{"compound": "hexagonal close-packed zinc", "system": "+2.25% (11-20) biaxial strain", "experiment": "unstrained Zn (P63/mmc): volume 15.21 Å³/atom (diffraction)", "method": "DFT-LDA", "mean atomic volume [Å³/atom]": 14.1}
{"compound": "sodium molybdate (Na2MoO4)", "space_group": "Fd-3m", "system": "under biaxial strain of +2% in the (001) plane, other dimensions fixed", "experiment": "unstrained Na2MoO4 (Fd-3m): refractive index 1.714", "method": "DFT (PBEsol)", "lowest ω_opt(Γ) (< 0 if imaginary) [1/cm]": 101.2, "direction-averaged optical dielectric constant": 2.889, "long-wavelength index of refraction (isotropic average)": 1.700, "double refraction (ne − no)": -0.007}
{"compound": "Co2NiCu", "space_group": "Imm2", "system": "applied [100]–[010] shear of +2.4%", "method": "DFT (PBEsol)", "density of electronic states g(E) within roughly 0.2 eV on either side of the Fermi level [states/eV per atom]": 1.091, "average Fermi velocity [10⁵ m/s]": 2.561, "spin polarisation near the Fermi level [%]": -71.26, "largest on-site spin moment [μ_B]": 1.626, "total energy per atom referenced to zero strain [meV atom⁻¹]": 1.351, "shear component of the stress tensor [GPa]": 1.701}
{"compound": "CdMnTe2", "space_group": "Cm", "system": "applied [100]–[010] shear of +1.5%", "method": "rSCAN", "magnetic moment [μ_B/atom]": 0.00}
{"compound": "Co2Ni2VSi3", "space_group": "Pm", "method": "DFT (PBE)", "E_f [eV atom⁻¹]": -0.42}
{"compound": "Gd2Fe17B2", "space_group": "C2/m", "method": "PBE+U", "calculated lowest unoccupied minus highest occupied band energy on the Brillouin-zone sampling grid (can exceed the band gap, 0 if smaller than 0.1 eV) [eV]": 0.00}
{"compound": "silicon carbide (SiC)", "space_group": "Imm2", "system": "-4.5% (001) biaxial strain", "experiment": "unstrained SiC (R3m): volume 10.36 Å³/atom (diffraction)", "method": "DFT (PBEsol)", "mean atomic volume [Å³/atom]": 10.3}
{"compound": "InGaAlP3", "space_group": "P3m1", "method": "PET-MAD-S 1.6 (machine-learned potential)", "remark": "without LO-TO splitting", "highest-frequency Γ mode without LO–TO splitting [1/cm]": 456}
{"compound": "Ca2InVO6", "space_group": "C2/m", "method": "PBE+U", "E_f [eV atom⁻¹]": -2.69}
{"compound": "RuCoNiGe6", "space_group": "C2", "method": "DFT (PBE)", "density of electronic states g(E) within roughly 0.4 eV on either side of the Fermi level [states/eV per atom]": 0.483}
{"compound": "GeSi2N4", "space_group": "P21/m", "method": "DFT (PBEsol)", "mh* (harmonic average over directions) [mₑ]": 1.112}
{"compound": "VNbO4", "space_group": "Pmma", "system": "ferromagnetic order", "method": "DFT (PBEsol)", "magnetic moment [μ_B/atom]": 0.33}
{"compound": "HfSnSi2O8", "space_group": "I-4m2", "system": "uniaxial strain ε = -1% along [001]", "method": "DFT (PBEsol)", "lattice constant a [angstrom]": 6.583, "length of lattice vector c [angstrom]": 5.965, "mass per unit volume [g/cm^3]": 6.184, "average nearest-neighbor distance [angstrom]": 1.719, "shortest Sn–X distance (X in the first shell) [angstrom]": 2.113, "maximum distance from Sn to its first-shell neighbors [angstrom]": 2.252}
{"compound": "Pb3CdTe4", "space_group": "R-3m", "method": "WC", "conduction-band effective mass [mₑ]": 0.13}
{"compound": "InB5N6", "space_group": "P-6m2", "method": "DFT (PBE)", "calculated band gap Eg [eV]": 0.00}
{"compound": "TaW2MoN4", "space_group": "P3m1", "system": "+2.4% (0001) biaxial strain", "method": "DFT (PBE)", "density of electronic states g(E) within roughly 0.2 eV on either side of the Fermi level [states/eV per atom]": 0.725}
{"compound": "Mo4SSe7", "space_group": "P3m1", "system": "+0.8% (0001) biaxial strain", "method": "SevenNet-l3i5+D3(BJ) (machine-learned potential)", "mean atomic volume [Å³/atom]": 19.9}
{"compound": "Zn2SbTaAs4", "space_group": "Pmm2", "method": "MACE-MPA-0 (machine-learned potential)", "lowest ω_opt(Γ) (< 0 if imaginary) [1/cm]": 40.53}
{"compound": "CaPbF4", "space_group": "R-3m", "system": "+2% biaxial strain in the (0001) plane, other dimensions held", "method": "DFT (PBEsol)", "total energy per atom referenced to zero strain [meV atom⁻¹]": 4.876, "average of the two in-plane principal stresses (tension taken as positive) [GPa]": 3.142}
{"compound": "corundum-type titanium(III) oxide", "space_group": "R-3c", "system": "uniaxial strain ε = -1% along [11-20]", "experiment": "unstrained Ti2O3 (corundum, R-3c): a = 5.157, c = 13.61 Å (296 K, X-ray diffraction); unstrained Ti2O3 (trigonal, R-3c): density 4.6 g/cm³", "method": "DFT (PBE)", "lattice constant a [angstrom]": 5.103, "length of lattice vector c [angstrom]": 14.06, "mass per unit volume [g/cm^3]": 4.546, "average nearest-neighbor distance [angstrom]": 2.016, "shortest O–X distance (X in the first shell) [angstrom]": 2.015, "maximum distance from O to its first-shell neighbors [angstrom]": 2.082}
{"compound": "Fe3CoPd2", "space_group": "P3m1", "method": "DFT (PBEsol)", "remark": "doubtful", "density of electronic states g(E) within roughly 0.2 eV on either side of the Fermi level [states/eV per atom]": 1.128, "spin polarisation near the Fermi level [%]": -67.46}
{"compound": "TiWCN", "space_group": "P3m1", "method": "hybrid DFT (HSE06)", "largest on-site spin moment [μ_B]": 0.788}
{"compound": "ZrTi3Si4", "space_group": "Pmm2", "system": "under 15 GPa", "method": "MACE-MPA-0 (machine-learned potential)", "remark": "doubtful: it relaxed to a cell whose proportions differ from the given one's by over 8%", "mean atomic volume [Å³/atom]": 13.8}
{"compound": "SnHgTeSe", "system": "isolated sheet", "method": "DFT (PBE)", "remark": "doubtful: the k-mesh, or the interpolation on it, may be too coarse", "density of electronic states g(E) within roughly 0.2 eV on either side of the Fermi level [states/eV per atom]": 0.391}
{"compound": "BiSb3S3Te3", "system": "isolated sheet, biaxially strained in plane by +3%", "method": "DFT (PBE)", "remark": "doubtful", "CBM depth below vacuum [eV]": 4.57}
{"compound": "In3GaP2As2", "space_group": "P-4m2", "method": "PET-OMAD-S (machine-learned potential)", "bulk modulus [GPa]": 62}
{"compound": "Sn2GeSi", "space_group": "P-4m2", "system": "under biaxial strain of +1% in the (001) plane, other dimensions fixed", "method": "PBE+D3(BJ)", "remark": "without LO-TO splitting", "highest-frequency Γ mode without LO–TO splitting [1/cm]": 319}
{"compound": "WMoS2Se2", "space_group": "P-6m2", "system": "under biaxial strain of +3% in the (0001) plane, other dimensions fixed", "method": "PBE+D3(BJ)", "total energy per atom referenced to zero strain [meV atom⁻¹]": 24.85, "average of the two in-plane principal stresses (tension taken as positive) [GPa]": 6.988}
{"compound": "marcasite iron disulfide", "space_group": "Pnnm", "system": "-1.5% (001) biaxial strain", "method": "DFT (PBE)", "maximum distance from S to its first-shell neighbors [angstrom]": 2.236, "lattice strain Δd/d0 of the (001) planes [%]": 0.778}
{"compound": "CaCdZnSb2", "space_group": "P3m1", "system": "-2% (0001) biaxial strain", "method": "DFT (PBEsol)", "calculated minimum direct band gap [eV]": 0.281}
{"compound": "indium phosphide (InP)", "experiment": "a = 5.87 Å (300 K), density 4.78 g/cm³ (zincblende)", "method": "DFT (PBE)", "lattice constant a [angstrom]": 5.959, "mass per unit volume [g/cm^3]": 4.577, "average nearest-neighbor distance [angstrom]": 2.580}
{"compound": "MgBeZn2S4", "space_group": "R3m", "method": "PET-MAD-S 1.6 (machine-learned potential)", "C44 [GPa]": 27.04}